Calculated properties

1. C11b TaNi2, (001) surface plane, t_film = 7.8 Å: EAM (force field) surface energy 1.7 J/m2
2. Sb2S3 (R-3m, no. 166), two-dimensional crystal, layer count 1: HSE06@PBE electron affinity 4.9 eV
3. ordered Al4Sb0.5As2.5Bi (I-42m, no. 121): PET-OMAD-S (machine-learned potential) formation energy -0.2 eV/atom
4. AuAlC2N4 (C2/m), (010) surface, 4.8 Å film: DFT-PBE ionization energy 5.8 eV
5. ordered W0.5Mo0.5O2 (P-6m2, no. 187), neutral molybdenum-site vacancy, cell size N_atoms = 24: DFT-r2SCAN (remark: doubtful) net spin moment of the cell 0.125 μB, largest spin moment on one atom 0.020 μB
6. Hf2CO (R-3m, no. 166), neutral oxygen-site vacancy, cell size N_atoms = 28: DFT-PBEsol density of states within about 0.4 eV of the Fermi level 0.295 states/eV per atom
7. ordered NaAgSe0.25S0.25Te0.5 (I4mm, no. 107), neutral tellurium-site vacancy, 24-site supercell, all Δμ = 0 relative to the elemental phases: AM05 (remark: doubtful: it includes the strain energy of another functional's geometry) formation energy 2.1 eV
8. CoCuAl2 (P4/mmm, no. 123), (110) surface plane, t_film = 10.1 Å: DFT (LDA) density of states within about 0.2 eV of the Fermi level 0.594 states/eV per atom, largest spin moment on one atom 0.003 μB
9. fluorite CdF2 (Fm-3m, no. 225), neutral cadmium-site vacancy, cell size N_atoms = 24: DFT-PBEsol net spin moment of the cell 2 μB, largest spin moment on one atom 0.147 μB
10. Sr2ZrRuO6 (I4/m, no. 87): revPBE formation energy -2.5 eV/atom
11. ordered Mg0.5Cd0.5In2O4 (F-43m, no. 216), neutral magnesium antisite on the indium site, cell size N_atoms = 28: DFT-PBEsol mean outward shift of the defect site's first shell of neighbours -0.045 Å, largest shift of a host atom 0.070 Å
12. SnPb3Te4 (R3m, no. 160), bismuth-for-tin substitution, substituted fraction x = 1/4: PET-OMAD-S (machine-learned potential) substitution energy 0.3 eV
13. MoSSe (P-3m1, no. 164), neutral selenium-site vacancy, cell size N_atoms = 24: PBE0 theoretical widest gap near the Fermi level 1.282 eV, theoretical gap between filled and empty levels 1.282 eV, net spin moment of the cell 0.005 μB, largest spin moment on one atom 0.004 μB; vs lab value: MoSSe (P3m1): optical gap 1.78 eV (film, 1 layer, 0 K, photoluminescence of the neutral exciton)
14. SnPbGe2 (R3m, no. 160), (11-20) surface plane, t_film = 4.5 Å: PBE+D3(BJ) electron affinity 4.1 eV
15. TaNbVN3 (P3m1, no. 156), hafnium-for-tantalum substitution, substituted fraction x = 1/4: revTPSS (remark: doubtful) density of states within about 0.4 eV of the Fermi level 0.225 states/eV per atom
16. Fe3CoB2 (Fmm2, no. 42), (110) surface plane, t_film = 5.4 Å: DFT (LDA) net magnetic moment 1.2 μB/atom
17. TiNbB4 (P-3m1, no. 164), neutral boron-site vacancy, 54-site supercell, all Δμ = 0 relative to the elemental phases: DFT (LDA) (remark: doubtful: it includes the strain energy of another functional's geometry) formation energy 1.7 eV
18. Mg5ZnO6 (Cmmm, no. 65), (010) surface plane, t_film = 12.7 Å: PBE+D3(BJ) theoretical band gap 2.4 eV
19. FeCoPd2 (Pmmm, no. 47), (110) surface plane, t_film = 8.8 Å: DFT-r2SCAN (remark: doubtful: it includes the strain energy of another functional's geometry) surface energy 1.7 J/m2
20. WTeMo2O12 (Cm, no. 8): DFT-PBEsol mean distance from W to its 6 nearest neighbours 1.922 Å, mean distance from Te to its 6 nearest neighbours 1.917 Å
21. TaSiC2 (R3m): rev-vdW-DF2 (remark: doubtful: it includes the strain energy of another functional's geometry) formation energy 0.1 eV/atom
22. Al4PAs3 (Pmm2), neutral Al-on-P antisite, under -2.4% of biaxial strain in the (001) plane, 32-atom cell: DFT-r2SCAN (remark: doubtful) net spin moment of the cell 0.078 μB
23. InGaNAs (R3m), (11-20) surface, 7.1 Å film: RPBE electron affinity 4.2 eV
24. CoNi2, (0001) thin film, ~12 Å slab cut parallel to {111} of the cubic parent structure, with Cu occupying the outermost Ni sites: optB88-vdW work function 5.2 eV
25. NaMo3Se3 (P63/m, no. 176), (0001) surface plane, t_film = 11.2 Å: DFT-r2SCAN work function 4.6 eV
26. delta-WC: DFT-PBEsol density of states within about 0.4 eV of the Fermi level 0.153 states/eV per atom
27. ordered Si0.5Ge0.5 (P3m1, no. 156), indium-for-silicon substitution, substituted fraction x = 1/18: DFT-r2SCAN theoretical widest gap near the Fermi level 0.434 eV, theoretical gap between filled and empty levels 0.000 eV; vs lab value: Si0.5Ge0.5 (alloy, amorphous): optical gap 1.45 eV (film, hydrogenated a-Si,Ge:H, about 50 at.% Ge, glow discharge, Tauc plot)
28. Cd3ZnSeS3 (Pmm2): DFT-PBE lattice constant a 4.153 Å, lattice constant b 8.271 Å, lattice constant c 5.900 Å
29. RuNiSi2 (P21): MACE-MPA-0 (machine-learned potential) shear modulus (Hill average) 85.29 GPa, Young's modulus (Hill average) 223.9 GPa, Poisson's ratio (Hill average) 0.312, longitudinal speed of sound in a polycrystal 6.517 km/s, transverse speed of sound in a polycrystal 3.403 km/s, elastic Debye temperature 492.8 K
30. ordered Hf0.5Zr0.5N (P-6m2, no. 187), neutral interstitial hydrogen, 36-site supercell, all Δμ = 0 relative to the elemental phases: PET-MAD-S 1.6 (machine-learned potential) formation energy 0.6 eV
31. As (Cmce, no. 64), two-dimensional crystal, number of layers: 3: r²SCAN+D3(BJ) cleavage energy 0.5 J/m2
32. delta-TiH2, (111) surface plane, t_film = 5.1 Å: DFT-PBE density of states within about 0.2 eV of the Fermi level 0.692 states/eV per atom